[r²SCAN+rVV10] tetragonal Li₂OHCl in P4mm: volume = 11 Å³/atom
[DFT (r2SCAN)] parahopeite (Zn₃(PO₄)₂·4H₂O): volume = 9 Å³/atom; vs experiment: Zn3P2H8O12 (Pnma): volume = 9.72 Å³/atom (diffraction)